Q: What does r2SCAN meta-GGA give for Al2Sb (I4/mmm) (no spin)?
A: The V/N is 23 Å³/atom.

Task: estimate the r2SCAN meta-GGA result for Zr$_3$HfC$_2$ (R3m).
Answer: V/N 17 Å³/atom

Q: What does HSE06 hybrid DFT give for Mo$_2$SiO$_5$ (R32)?
A: The V/N is 12 Å³/atom.

Q: What does r2SCAN meta-GGA give for HfCa$_4$As$_4$ (P$\bar{4}$3n)?
A: The V/N is 27 Å³/atom.

Task: estimate the r2SCAN meta-GGA result for Mn$_2$NiLaN$_3$ (P2$_1$2$_1$2$_1$).
Answer: V/N 13 Å³/atom

Q: What does r2SCAN meta-GGA give for TlCoO2 (Cmc21)?
A: The V/N is 18 Å³/atom.

Q: What does r2SCAN meta-GGA give for Mn2ZnAl (I4/mmm)?
A: The V/N is 14 Å³/atom.

Q: What does r2SCAN meta-GGA give for IrGdO$_3$ (Cmcm)?
A: The V/N is 12 Å³/atom.

Q: What does r2SCAN meta-GGA give for silver metasilicate (P2$_1$2$_1$2$_1$) (non-spin-polarized)?
A: The V/N is 13 Å³/atom.
As measured, Ag2SiO3 (P212121) has a volume of 13.35 Å³/atom (diffraction).

Q: What does r2SCAN meta-GGA give for lanthanum(III) oxide (I$\bar{4}$3d)?
A: The V/N is 16 Å³/atom.
When La2O3 (Ia-3) is measured, the volume is 18.62 Å³/atom (diffraction).

Q: What does r2SCAN+U give for ZnPtCrO3 (R3m)?
A: The V/N is 11 Å³/atom.

Q: What does r2SCAN meta-GGA give for Ti4Ru3Cu3 (Pm)?
A: The V/N is 14 Å³/atom.

Task: estimate the r2SCAN meta-GGA result for Sn$_3$In$_2$RuNb (Pmmm).
Answer: V/N 23 Å³/atom

Task: estimate the r2SCAN meta-GGA result for Zn$_3$Ti$_2$Si (Pmc2$_1$).
Answer: V/N 14 Å³/atom

Task: estimate the r2SCAN+rVV10 result for ZnGa(CN2)N (Pmc21).
Answer: V/N 12 Å³/atom

Q: What does r2SCAN meta-GGA give for GaCdAsPo (P3m1)?
A: The V/N is 30 Å³/atom.

Task: estimate the r2SCAN meta-GGA result for NbMg$_2$N$_3$ (Cmcm).
Answer: V/N 10 Å³/atom

Q: What does r2SCAN meta-GGA give for Er2Mn3Si (R-3m)?
A: The V/N is 18 Å³/atom.

Task: estimate the r2SCAN+rVV10 result for Sn$_3$Pb$_5$TiRb$_2$Cs$_{10}$S$_4$ (P2$_1$/m).
Answer: V/N 43 Å³/atom

Task: estimate the r2SCAN meta-GGA result for trigonal dititanium carbide (R$\bar{3}$m).
Answer: V/N 13 Å³/atom

Task: estimate the r2SCAN meta-GGA result for strontia (I$\bar{4}$3d).
Answer: V/N 21 Å³/atom
In the lab, SrO (Fm-3m) shows a volume of 17.01 Å³/atom (diffraction).

Task: estimate the r2SCAN+rVV10 result for BiIn$_2$BaSb (Pm).
Answer: V/N 34 Å³/atom

Task: estimate the r2SCAN meta-GGA result for Ti$_3$GaN$_4$ (P3m1).
Answer: V/N 10 Å³/atom

Q: What does r2SCAN+rVV10 give for Mg$_4$BAsSe$_4$ (Cmc2$_1$)?
A: The V/N is 19 Å³/atom.

Task: estimate the r2SCAN+rVV10 result for WSe3 (P1).
Answer: V/N 23 Å³/atom

Q: What does HSE06 hybrid DFT give for HfNa$_2$S$_3$ (C2/m)?
A: The V/N is 21 Å³/atom.

Q: What does r2SCANh give for monoclinic Pb3(PO4)2 (C2/c)?
A: The V/N is 14 Å³/atom.
Experimentally, it has a volume of 13.90 Å³/atom (298 K, diffraction).

Task: estimate the r2SCAN meta-GGA result for ZnCdMgO$_3$ (P4/nmm).
Answer: V/N 11 Å³/atom

Task: estimate the r2SCAN meta-GGA result for Zn$_3$Mn$_4$Hf$_2$C$_3$ (Cmcm).
Answer: V/N 13 Å³/atom

Q: What does r2SCAN+rVV10 give for RuMn$_3$TiP$_4$ (P2$_1$/m)?
A: The V/N is 14 Å³/atom.

Q: What does r2SCAN meta-GGA give for Al$_4$NiCo$_3$Mn (Cmmm)?
A: The V/N is 12 Å³/atom.

Task: estimate the r2SCAN+rVV10 result for BiSb$_2$Se$_5$ (C2/m).
Answer: V/N 28 Å³/atom